Computed values

LiCuCl2 (R-3m) (at 9 GPa) was studied in MACE-MPA-0 (machine-learned potential), where its cell volume per atom equals 14.7 A^3/atom. ordered Mg0.5Zn0.5O (P-6m2) ((10-10) plane strained biaxially by -1.5%) was studied in DFT-PBEsol, where its cell volume per atom equals 11.1 A^3/atom. CaSi6N8 (Imm2) was studied in PET-OMat-S (machine-learned potential), where its formation energy equals -1.14 eV atom⁻¹. Measurements on MgO (Fm-3m) find a volume of 9.35 Å³/atom (300 K, diffraction). Within optB88-vdW, rock-salt MgO is found to have a cell volume per atom of 9.7 A^3/atom. TiNb4Ru5 (P4/mmm) (+5.4% shear strain between [001] and [100]) was studied in rSCAN, where its theoretical band-gap energy equals 0.00 eV. Within vdW-DF, NiSBr (Pmmn) is found to have a formation energy of -0.54 eV atom⁻¹. ordered Mg0.2Zn0.8O (R3m) was studied in DFT-PBE, where its orientationally averaged effective hole mass (harmonic average) equals 0.570 m0. Within hybrid DFT (HSE06), ordered Si0.5Sn0.5 (P63/mmc) is found to have a theoretical Eg^dir of 0.879 eV. L10 CuNi ((001) plane strained biaxially by -2.4%) was studied in DFT-PBEsol, where its lattice parameter a equals 2.408 Å, its c-axis lattice parameter equals 3.658 Å, its volumetric mass density equals 9.574 g/cm3, its mean nearest-neighbour (NN) spacing equals 2.408 Å, its smallest first-neighbour distance of nickel equals 2.408 Å and its maximum distance from Ni to its first-shell neighbors equals 2.499 Å. Within PET-OMat-S (machine-learned potential), ordered Ru2Ge0.5Sn0.5 (P-6) (remark: without LO-TO splitting) is found to have a highest-frequency Γ mode without LO–TO splitting of 329 cm^-1. Within PET-OMat-S (machine-learned potential), Zr3S4 (Cmmm) ((100) plane strained biaxially by -1.5%) is found to have a cell volume per atom of 19.3 A^3/atom. Within DFT-PBE, ordered Sn0.5Si0.5O2 (P21) ((001) plane strained biaxially by +2%) is found to have a theoretical band-gap energy of 2.91 eV. Within DFT (LDA), ordered W0.5Mo0.5 (Cmme) ((001) plane strained biaxially by +1.6%) is found to have a DOS within ~0.2 eV of EF of 0.554 states/eV per atom, an E_strained − E_unstrained of 11.97 meV per atom and an avg. in-plane stress (+ = tension) of 7.474 GPa. In the lab, unstrained VB2 (C32, P6/mmm) shows a = 3, c = 3.06 Å. In the lab, unstrained VB2 (P6/mmm) shows a density of 5.05 g/cm³. Within DFT-PBE, AlB2-type VB2 (P6/mmm) ((0001) plane strained biaxially by -2%) is found to have a lattice parameter a of 2.937 Å, a c-axis lattice parameter of 3.062 Å, a volumetric mass density of 5.270 g/cm3, a mean nearest-neighbour (NN) spacing of 1.892 Å, a smallest first-neighbour distance of boron of 1.695 Å and a maximum distance from B to its first-shell neighbors of 1.695 Å. ordered EuGa0.5Al1.5 (R-3m) ((0001) plane strained biaxially by -0.75%) was studied in DFT-PBEsol, where its lattice parameter a equals 5.533 Å, its c-axis lattice parameter equals 13.84 Å, its volumetric mass density equals 6.171 g/cm3, its mean nearest-neighbour (NN) spacing equals 2.932 Å, its smallest first-neighbour distance of europium equals 3.243 Å and its maximum distance from Eu to its first-shell neighbors equals 3.495 Å. ordered Ta0.25Nb0.75O2 (Pmmm) ((010) plane strained biaxially by +1%) was studied in SevenNet-0 (machine-learned potential), where its cell volume per atom equals 12.4 A^3/atom. La2O2Se (P-3m1) (+0.5% biaxial strain in the (10-10) plane) was studied in GW (G0W0 from PBE), where its theoretical Eg^dir equals 4.238 eV. MoWO5 (Amm2) ((100) plane strained biaxially by -1.5%) was studied in DFT-PBE, where its maximum distance from Mo to its first-shell neighbors equals 2.174 Å and its strain component in the direction normal to (100) equals 0.178 %. Nb2MoHf2N5 (I4mm) was studied in DFT (LDA), where its DOS within ~0.2 eV of EF equals 0.415 states/eV per atom. Within DFT (r2SCAN), Sn3Se2Te (P-3m1) is found to have a theoretical band-gap energy of 0.00 eV. ZrTaC (P3m1) was studied in DFT-PBE, where its theoretical band-gap energy equals 0.00 eV. In experiments on MgTe (phase not stated), the zone-centre TO phonon is 235 cm⁻¹ (300 K, Raman spectroscopy). MgTe (F-43m) was studied in DFT (LDA) (remark: without LO-TO splitting), where its highest-frequency Γ mode without LO–TO splitting equals 247 cm^-1. Within SevenNet-l3i5 (machine-learned potential), ScGaAl2O6 (R3) (R3 order with 38% unlike pairs) is found to have a formation energy of -2.81 eV atom⁻¹. Within DFT-PBE, TiHfSr2O6 (P4/mmm) (under 20 GPa) is found to have a lattice parameter a of 5.524 Å, a c-axis lattice parameter of 3.936 Å, a volumetric mass density of 6.880 g/cm3, a mean nearest-neighbour (NN) spacing of 2.091 Å, a smallest first-neighbour distance of hafnium of 1.968 Å and a maximum distance from Hf to its first-shell neighbors of 2.010 Å.